DFT results

| compound | space group | system | theory | remark | result | observed |
|---|---|---|---|---|---|---|
| CaCd₂As₂ | P3̄m1 | -0.5% (0001) biaxial strain | PBEsol+D3 | - | atomic volume 22.8 Å³ per atom | unstrained CaCd2As2 (P-3m1): volume = 23.99 Å³/atom (diffraction) |
| WTiO₄ | Cmmm | - | DFT-PBE | - | compression modulus 234 GPa | - |
| anatase (TiO₂) | - | uniaxial strain ε = -2% along [001] | GFN1-xTB (tight binding) | without LO-TO splitting | highest optical phonon frequency at Γ 530 1/cm | unstrained TiO2 (anatase, I41/amd): highest zone-centre phonon = 639 cm⁻¹ (powder, Raman) |
| Ti2Te2P | - | sheet | DFT-r2SCAN | - | ΔEf -1.02 eV per atom | - |
| B2 NiMn | - | uniaxial strain ε = -4.5% along [111] | rSCAN | - | net spin moment 2.32 Bohr magnetons per atom | - |
| LaIr₃ | R3̄m | at p = 12 GPa | DFT-r2SCAN | - | mean density of states in a window of roughly ±0.4 eV centred on EF 0.808 states/eV per atom | - |
| LuNi₄P₂ | P4₂/mnm | - | DFT-PBEsol | - | mean density of states in a window of roughly ±0.4 eV centred on EF 0.673 states/eV per atom | - |
| Mn₂NiPdSb₂ | R3m | - | PET-OMat-S (machine-learned potential) | without LO-TO splitting | highest optical phonon frequency at Γ 221 1/cm | - |